Calculated properties

formula & space group & case & experiment & method & V/N [Å³ per atom] \\
\hline
hexagonal Sb & P6$_{3}$/mmc, No. 194 & - & volume 25.11 Å³/atom (diffraction) & SevenNet-l3i5 (machine-learned potential) & 27.4 \\
hexagonal ordered CaS$_{0.5}$Se$_{0.5}$ & P-6m2, No. 187 & - & - & DFT (r2SCAN) & 30.1 \\
trigonal ordered Sc$_{0.25}$In$_{0.75}$N & P3m1, No. 156 & - & - & SevenNet-l3i5+D3(BJ) (machine-learned potential) & 15.3 \\
tetragonal CoO$_{6}$Pb$_{2}$Re & I4/m, No. 87 & - & - & DFT (PBE) & 12.8 \\
monoclinic ordered Hf$_{0.5}$Zr$_{0.5}$O$_{2}$ & Pc, No. 7 & - & - & DFT (PBE) & 11.9 \\
2H-Se$_{2}$W & - & under 2 GPa & Se2W (P63/mmc) at ambient pressure: volume 20.26 Å³/atom (diffraction) & GFN1-xTB (tight binding) & 18.2 \\
Co4Al3Fe & P4/mmm & - & - & MACE-MPA-0 (machine-learned potential) & 11.7 \\
Zn2SSe & P-4m2 & - & - & Stillinger-Weber (force field) & 21.5 \\
monoclinic FeLiS$_{2}$ & C2/m, No. 12 & (001)-plane biaxial strain: +1.5% & - & DFT (PBEsol) & 14.0 \\
Pb3SnRu2O9 & P4/mmm & +4.5% biaxial strain in the (001) plane & - & DFT (PBEsol) & 13.2 \\
hexagonal GaS & P-6m2, No. 187 & - & GaS (P63/mmc): volume 21.57 Å³/atom (diffraction) & PBE+D3(BJ) & 21.4 \\
cubic BiNa$_{3}$Se$_{4}$ & I-43m, No. 217 & - & - & DFT (LDA) & 24.3 \\
orthorhombic PbSiSn$_{2}$ & Pmm2, No. 25 & (001)-plane biaxial strain: +1.5% & - & DFT (LDA) & 30.7 \\
trigonal ordered Hg$_{0.5}$Mg$_{0.5}$Se & P3m1, No. 156 & - & - & MACE-MPA-0 (machine-learned potential) & 29.1 \\
Na2GeO3 & Cmc21 & +2.25% biaxial strain in the (001) plane & unstrained Na2GeO3 (Cmc21): volume 13.78 Å³/atom (diffraction) & SevenNet-l3i5 (machine-learned potential) & 14.8 \\
monoclinic NiO$_{6}$V$_{2}$ & C2/m, No. 12 & - & NiO6V2 (P-1): volume 10.88 Å³/atom (diffraction) & DFT (PBEsol) & 12.3 \\
rhombohedral ordered MgTe$_{0.25}$Se$_{0.75}$ & R3m, No. 160 & - & - & DFT (LDA) & 27.6 \\
tetragonal AlFeO$_{6}$Y$_{2}$ & P4/mmm, No. 123 & under 12 GPa & - & revTPSS & 9.7 \\
trigonal Se & P3$_{2}$21, No. 154 & - & volume 27.10 Å³/atom (diffraction) & PBE+D3(BJ) & 24.4 \\
tetragonal Hf$_{2}$O$_{9}$Pb$_{3}$Sn & P4/mmm, No. 123 & - & - & MACE-MPA-0 (machine-learned potential) & 14.2 \\
orthorhombic BaBiClO$_{2}$ & Cmcm, No. 63 & - & - & DFT (PBEsol) & 21.6 \\
rhombohedral Mo$_{3}$Ta$_{3}$W & R3m, No. 160 & (0001)-plane biaxial strain: -2.25% & - & DFT (PBEsol) & 16.0 \\
hexagonal Al$_{3}$Cd$_{3}$Y$_{2}$ & P-6m2, No. 187 & - & - & PW91 & 24.8 \\
tetragonal AuSeTl & P4/mmm, No. 123 & under 15 GPa & - & DFT (PBEsol) & 22.5 \\
orthorhombic ordered Mg$_{7}$Al$_{0.5}$Ga$_{0.5}$ & Amm2, No. 38 & - & - & CHGNet 0.3.0 (machine-learned potential) & 22.0 \\
zinc-blende GaN & F-43m & +1.6% uniaxial strain along [001] & unstrained GaN (P63mc): volume 11.52 Å³/atom (diffraction) & PET-OMAD-S (machine-learned potential) & 11.4 \\
monoclinic AlAsIn$_{2}$Sb$_{2}$ & C2/m, No. 12 & - & - & PET-MAD-S 1.6 (machine-learned potential) & 26.3 \\
C & Fd-3m & at 12 GPa & C (Fd-3m) at ambient pressure: volume 5.67 Å³/atom (323 K, diffraction) & DFT (r2SCAN) & 5.5 \\
rhombohedral As$_{4}$In$_{6}$PSb & R3, No. 146 & - & - & PET-OMAD-S (machine-learned potential) & 28.7 \\
trigonal GeN$_{4}$Pb$_{2}$Si & P3m1, No. 156 & (0001)-plane biaxial strain: +2% & - & r2SCAN+rVV10 & 16.4 \\
orthorhombic GeMgO$_{2}$ & Amm2, No. 38 & - & - & rev-vdW-DF2 & 11.8 \\
orthorhombic O$_{6}$Pb$_{2}$SnTi & Pmm2, No. 25 & (001)-plane biaxial strain: -1.2% & - & DFT (PBEsol) & 13.1 \\